{"compound": "Cs2Sn2Cl3Br3", "space_group": "Pmm2, orthorhombic", "method": "MS2", "computed VBM–CBM gap [eV]": 1.0, "experiment": "CsSnCl1.5Br1.5 (alloy, Pm-3m): band gap = 2.26 eV (diffuse reflectance)"}
{"compound": "ScH2F", "space_group": "P4/mmm, tetragonal", "method": "PW91", "remark": "without LO-TO splitting", "highest phonon wavenumber at q = 0 (without LO–TO splitting) [1/cm]": 1473}
{"compound": "Hf2ZrSiO8", "space_group": "I-4m2, tetragonal", "system": "-0.75% (001) biaxial strain", "method": "PET-OMat-S (machine-learned potential)", "average volume per atom [Å³/atom]": 12}
{"compound": "TiNbN2", "space_group": "P4/mmm", "method": "GGA-PBEsol", "average volume per atom [Å³/atom]": 10}
{"compound": "FeRu", "space_group": "P4/mmm, tetragonal", "method": "r2SCAN+rVV10", "remark": "doubtful", "average volume per atom [Å³/atom]": 12}
{"compound": "PbVCO", "space_group": "P3m1, trigonal", "method": "rev-vdW-DF2", "average volume per atom [Å³/atom]": 16}
{"compound": "Pb5CdTe6", "space_group": "C2/m, monoclinic", "system": "under uniaxial strain of +3% in the [010] direction", "method": "GGA-PBE", "first-shell Cd bond distance (max.) [Å]": 3.169, "strain averaged over the two transverse directions [%]": -0.923}
{"compound": "CsAlSiO4", "space_group": "Pnc2, orthorhombic", "method": "LDA", "formation energy [eV atom⁻¹]": -3.1}